DFT results

## Y₂SbBi (space group R-3m, No. 166)
PET-OMat-S (machine-learned potential) results
formation energy from the elements: -1.02 eV/atom

## gupeiite (triiron silicide), at 10 GPa
PET-OMat-S (machine-learned potential) results
cell volume per atom: 10.4 Å3/atom
lab value: Fe3Si (Fm-3m) at ambient pressure: volume 11.34 Å³/atom (diffraction)

## MgInAlO₄ (space group R3m, No. 160), +2% strain applied along the [1-100] axis
SevenNet-0 (machine-learned potential) results
remark: without LO-TO splitting
highest optical phonon frequency at Γ: 672 cm-1

## silicon carbide (SiC) (space group P6₃/mmc, No. 194)
PBEsol results
cell volume per atom: 8.4 Å3/atom
lab value: SiC (R3m): volume 10.35 Å³/atom (diffraction)

## CsLaBi (space group I4/mmm, No. 139)
MACE-MPA-0 (machine-learned potential) results
bulk modulus: 18 GPa

## Sn₂CSe₆ (space group C222, No. 21), at 4.5 GPa
PET-OMAD-S (machine-learned potential) results
cell volume per atom: 28.7 Å3/atom

## SrPbTi₂O₆ (space group P4/mmm, No. 123)
r²SCAN results
formation energy from the elements: -3.03 eV/atom

## SnGeSSe, ultrathin sheet, uniaxially strained by +2% along a shortest lattice vector
PBEsol results
directionally averaged hole effective mass (harmonic mean): 0.182 m_e
strain-induced change in total energy: 1.728 meV atom⁻¹
uniaxial membrane stress (negative in compression): 1.361 N/m

## ordered Cd₀.₅Hg₀.₅S (space group P3m1, No. 156)
PBEsol results
cell volume per atom: 25.1 Å3/atom

## α-titanium (space group P6₃/mmc, No. 194)
PBEsol+SOC results
DOS near E_F (about ±0.2 eV): 1.103 states/eV per atom
average v_F: 2.684 10⁵ m/s

## ordered AlAs₀.₇₅P₀.₂₅ (space group P-43m, No. 215)
r2SCAN+D3(BJ) results
formation energy from the elements: -0.63 eV/atom

## cesium scandium molybdate (CsScMo₂O₈) (space group P-3m1, No. 164)
PBE results
effective mass of electrons: 1.18 m_e

## NaGaTe₂ (space group I4/mcm, No. 140)
PBEsol results
formation energy from the elements: -0.57 eV/atom

## ordered Sc₀.₅In₀.₅N (space group P-3m1, No. 164)
PET-MAD-S 1.6 (machine-learned potential) results
lowest zone-centre optic mode frequency (negative when imaginary): 79.05 cm-1

## ordered Hf₀.₇₅Zr₀.₂₅O₂ (space group P-43m, No. 215)
PBE results
remark: doubtful
directionally averaged hole effective mass (harmonic mean): 2.215 m_e

## CaSnO3 (space group R-3), at 3 GPa
PBE+D3(BJ) results
cell volume per atom: 13.4 Å3/atom
lab value: CaSnO3 (R-3) at ambient pressure: volume 13.29 Å³/atom (diffraction)